DFT results

## TiAl (space group Cmcm)
anisotropic Eliashberg theory in PBEsol results
critical temperature within the anisotropic Migdal–Eliashberg formalism: 2.5 K

## cubic silver iodide AgI (space group #225)
DFT-r2SCAN results
average volume per atom: 28.8 Å³/atom
experiment: AgI (P6mm): volume = 34.45 Å³/atom (diffraction)

## hexagonal Th-Ag-Tl compound ThAgTl (space group #186)
DFT-PBEsol results
ΔH$_{f}$: -0.20 eV/atom

## tetragonal NaSiBO$_{4}$ (space group #82)
DFT-HSE06 results
average volume per atom: 10.8 Å³/atom
experiment: NaSiBO4 (P63): volume = 10.25 Å³/atom (diffraction)

## triclinic lithium tungsten oxide Li$_{4}$WO$_{5}$ (space group #2)
r2SCAN+U results
harmonic volumetric phonon heat capacity ρc_v at 298 K calculated with r²SCAN+U: 3.45 MJ/(m³·K)

## cubic ruthenium phosphide Ru$_{3}$P$_{2}$ (space group #224)
DFT-r2SCAN results
density: 7.70 g/cm3
decomposition energy ΔE$_{d}$ (compound minus competing phases): 213 meV/atom
atomization energy per atom: 5.47 eV/atom
N(E$_{F}$): 0.44 per eV per atom

## trigonal lithium hafnium nitride Li$_{2}$HfN$_{2}$ (space group #164)
DFT-r2SCAN results
static ε$_{r}$: 32.4

## tetragonal thallium lead tantalum oxide TlPb$_{2}$Ta$_{3}$O$_{10}$ (space group #123)
DFT-HSE06 results
ΔH$_{f}$: -2.29 eV/atom